Calculated properties

Calculations on a neutral Se vacancy in GeSSe (P-3m1) (54-atom cell) with vdW-DF-cx yield an average DOS within approximately ±0.4 eV of the Fermi level of 0.160 states/eV per atom. Calculations on CNTi$_{2}$ (#123) with r2SCAN+rVV10 yield an average DOS within approximately ±0.4 eV of the Fermi level of 0.300 states/eV per atom, a Voigt–Reuss–Hill shear modulus of 213.9 GPa, an isotropic Young's modulus in the Voigt–Reuss–Hill (VRH) scheme of 513.8 GPa, an alloy formation enthalpy from the Fm$\bar{3}$m parent compounds TiN and TiC of -37.77 meV atom⁻¹, a ν$_{VRH}$ of 0.201 and a polycrystalline longitudinal sound velocity of 10.49 km/s. Measurements on CNTi2 (alloy, Fm-3m) find a Young's modulus of 430 GPa (sound velocity) and a Poisson's ratio of 0.17 (sound velocity). With DFT-PBE, we obtain for CoCrFeO$_{4}$ (#74) (remark: not the ground state) an average DOS within approximately ±0.4 eV of the Fermi level of 0.572 states/eV per atom, a near-E$_{F}$ spin polarization of -51.98 %, a maximum local spin moment of 2.786 Bohr magnetons and an alloy formation enthalpy from the Fd$\bar{3}$m parent compounds CoFe$_{2}$O$_{4}$ and CoCr$_{2}$O$_{4}$ of 2.652 meV atom⁻¹. Calculations on a neutral missing tantalum atom (site 2 of 2) in MoSe$_{8}$Ta$_{2}$W (#25) (periodic cell with 24 atoms) with PBE+D3(BJ) (remark: doubtful: the average over energy may be far from the value at the Fermi level itself, and can even change the other way) yield an average DOS within approximately ±0.4 eV of the Fermi level of 0.569 states/eV per atom. Calculations on C$_{3}$GePb$_{3}$Sn (#8) with DFT (LDA) yield an average DOS within approximately ±0.4 eV of the Fermi level of 0.086 states/eV per atom. With DFT-PBEsol, we obtain for HfN$_{3}$TiZr (#156) (ε$_{biaxial}$ = +1.5%, strain plane (0001)) an average DOS within approximately ±0.4 eV of the Fermi level of 0.342 states/eV per atom. With DFT-PBEsol, we obtain for neutral oxygen in an interstitial position in GeSi$_{5}$W$_{3}$ (#8) (periodic cell with 27 atoms) an average DOS within approximately ±0.4 eV of the Fermi level of 0.193 states/eV per atom. Calculations on CrFeNi4S8 (F-43m) with DFT-PBEsol yield an average DOS within approximately ±0.4 eV of the Fermi level of 0.621 states/eV per atom and an alloy formation enthalpy from the Fd$\bar{3}$m parent compounds FeNi$_{2}$S$_{4}$ and CrNi$_{2}$S$_{4}$ of 6.633 meV atom⁻¹.